IrO2 in P42/mnm | DFT-r2SCAN | mean atomic volume 11 Å³/atom; vs measured: volume 10.68 Å³/atom (diffraction)
YScMn2Ge2C in Cm | DFT-r2SCAN | mean atomic volume 16 Å³/atom